* Ho3O6Sc [R-3]: r2SCAN rigidity modulus 71 GPa, modulus of elasticity 186 GPa
* CaCuO2 [Cmmm]: r2SCAN+U rigidity modulus 40 GPa, modulus of elasticity 109 GPa
* TiV7 [R-3m]: PBEsol rigidity modulus 28 GPa, modulus of elasticity 80 GPa
* Ba2BiSn2 [Immm]: r2SCAN rigidity modulus 18 GPa, modulus of elasticity 45 GPa
* G-phase Al16Ni7Ti6: r2SCAN rigidity modulus 104 GPa, modulus of elasticity 251 GPa
* O8Si2V3 [Cmce]: r2SCAN rigidity modulus 100 GPa, modulus of elasticity 255 GPa
* Li5NiO4 [Aea2]: r2SCAN+U rigidity modulus 53 GPa, modulus of elasticity 132 GPa
* C2NbTi3 [R-3m]: r2SCAN rigidity modulus 41 GPa, modulus of elasticity 114 GPa
* FePt5 [Cmmm]: r2SCAN rigidity modulus 90 GPa, modulus of elasticity 242 GPa
* GeLi2S4Zn [I-42m]: r2SCAN rigidity modulus 23 GPa, modulus of elasticity 60 GPa
* Cd5S4Te [P3m1]: r2SCAN+rVV10 rigidity modulus 15 GPa, modulus of elasticity 41 GPa
* LuPtIn [P-62m]: r2SCAN rigidity modulus 40 GPa, modulus of elasticity 108 GPa
* H6Hf2Li [I4/mmm]: r2SCAN rigidity modulus 46 GPa, modulus of elasticity 118 GPa
* GaTi4N3 [P63/mmc]: r2SCAN rigidity modulus 158 GPa, modulus of elasticity 381 GPa
* FeB-type titanium monosilicide: r2SCAN rigidity modulus 106 GPa, modulus of elasticity 259 GPa; vs experiment: Young's modulus = 264 GPa (polycrystal, nanoindentation at 50 mN)
* S4Sn3 [C2/m]: r2SCAN+rVV10 rigidity modulus 21 GPa, modulus of elasticity 54 GPa